PBEsol run on Pb6Se5 (C2/m) finished: density of states within about 0.4 eV of the Fermi energy = 0.229 states/eV per atom
r2SCAN run on (110)-oriented Nb2RuTe4 surface (C2/m), 7.1 Å film finished: density of states within about 0.2 eV of the Fermi energy = 0.515 states/eV per atom
r2SCAN run on (110)-oriented Co2Pt2NiAl surface (P4mm), 5.7 Å film finished: maximum local spin moment = 2.286 Bohr magnetons
r2SCAN run on CaSnTeO6 (P312), (11-20) surface, 10.6 Å film finished: valence band maximum below the vacuum level = 7.2 eV
r2SCAN run on (11-20)-oriented SrAgP surface (P63/mmc), 8.7 Å film finished: surface energy γ = 0.9 J/m^2
r2SCAN run on Hf2TiN (Immm) finished: unit-cell parameter a = 3.267 angstrom, lattice parameter b = 4.088 angstrom, unit-cell edge length c = 9.720 angstrom, mass density = 10.72 g cm⁻³, average nearest-neighbor distance = 2.135 angstrom, shortest interatomic distance = 2.044 angstrom
HSE06 run on Bi5SbSe3Te6, neutral Se-on-Te antisite (site 4 of 6) in a sheet, 30-atom cell (remark: doubtful) finished: valence band maximum below the vacuum level = 5.8 eV
PBEsol+D3(BJ) run on SrCaGe (F-43m), (110) surface, 10.4 Å film (remark: doubtful: it includes the strain energy of another functional's geometry) finished: surface energy γ = 0.9 J/m^2
HSE12 run on corundum V2O3 (R-3c), Sn_V, 1 in 16 finished: net magnetic moment of the simulation cell (spin only) = 31 Bohr magnetons, maximum local spin moment = 1.833 Bohr magnetons
SevenNet-0 (machine-learned potential) run on (010)-oriented Ta5Mo surface (Cmmm), 6.9 Å film finished: surface energy γ = 2.8 J/m^2
PBEsol run on ordered Hf0.25Zr0.25Ti0.5O2 (P422) (remark: doubtful: the cell and its end members may not have kept one structure) finished: HfTiO4–ZrTiO4 mixing energy (P4/nbm endmembers as reference) = 0.084 meV per atom
PBEsol run on SnGe8C (Cm), Al_Ge (site 4 of 8), 1 in 24 finished: substitutional energy = 0.3 eV
r2SCAN run on high-pressure δ-V2O5, Pt_V, 25% Pt finished: net magnetic moment of the simulation cell (spin only) = 1 Bohr magnetons, maximum local spin moment = 0.388 Bohr magnetons
r2SCAN run on Ag2CuAl2 (R3m), V_Cu^0, 35-atom cell finished: mean radial displacement of the defect's first coordination shell (positive outward) = 0.011 angstrom, largest host-atom relaxation distance = 0.111 angstrom
HSE12s run on GdCu4In (F-43m), V_Gd^0, 24-atom cell finished: calculated HOMO-LUMO gap = 0.000 eV
HISS run on (10-10)-oriented Y2ScGa6 surface (P6/mmm), 6.3 Å film finished: density of states within about 0.2 eV of the Fermi energy = 0.518 states/eV per atom
HSE06 run on (010)-oriented MgVO3 surface (Cmcm), 10.1 Å film finished: magnetic moment = 0.2 μB per atom
WC run on Ag2HgSnS2Te2 (C2), In_Hg, 1 in 4 (remark: doubtful: it includes the strain energy of another functional's geometry) finished: substitutional energy = -0.2 eV
mBEEF run on CaS2C2O6F6 (R-3), 2D slab, 1 layer (remark: doubtful: it includes the strain energy of another functional's geometry) finished: enthalpy of formation = -1.9 eV atom⁻¹
MACE-MPA-0 (machine-learned potential) run on Fe5Al6 (C2/m), Cr_Fe (8-fold site), 1 in 15 finished: substitutional energy = 1.0 eV
PET-OMAD-S (machine-learned potential) run on Mg3Sc4Hf (P4/mmm), neutral Sc-on-Mg antisite (site 1 of 2), 32-atom cell, from the pure elements finished: ΔE_f = 0.2 eV
PET-MAD-S 1.6 (machine-learned potential) run on AuAsTe (P21/c) finished: V/N = 27 Å³ per atom
DSH run on LuAlO3 (Imma), V_Lu^0, 40-atom cell finished: calculated largest E_g near the Fermi energy = 3.874 eV, calculated HOMO-LUMO gap = 1.412 eV, net magnetic moment of the simulation cell (spin only) = 3 Bohr magnetons, maximum local spin moment = 0.827 Bohr magnetons
r2SCAN run on TlCoB2O6 (R-3), V_B^0, 30-atom cell finished: mean radial displacement of the defect's first coordination shell (positive outward) = 0.128 angstrom, largest host-atom relaxation distance = 0.248 angstrom
r2SCAN run on LaRhNiSnAs (P4/nmm) finished: V/N = 19 Å³ per atom
SevenNet-l3i5 (machine-learned potential) run on Ba2CuAuO4 (P4/mmm), Cu_i^0, 32-atom cell, from the pure elements finished: ΔE_f = -0.1 eV
PBEsol run on RuNi3Al4 (P4/mmm) finished: enthalpy of formation = -0.7 eV atom⁻¹
HSE06 run on Pd6Sn2Si, thin film exposing the (10-10) face, about 12 Å thick (on the ordered crystal's own axes), with Ag for the outermost Pd finished: E_vac − E_F = 4.4 eV
PBEsol run on AgInTe2 (I-42d) finished: V/N = 33 Å³ per atom [experiment: volume 33.02 Å³/atom (diffraction)]
PBEsol+DMFT run on Fe4Pt2Ni (I4mm) finished: largest long-lived d-shell local moment in the paramagnetic state = 2.210 Bohr magnetons, highest instantaneous on-site magnetic moment of the d electrons = 2.579 Bohr magnetons
HISS run on MoIr3 (P63/mmc) finished: density of states within about 0.4 eV of the Fermi energy = 0.453 states/eV per atom
PBEsol run on Ti8C3N4 (C2/m), P substituting for C (site 2 of 2), 1 in 6 finished: substitutional energy = 1.8 eV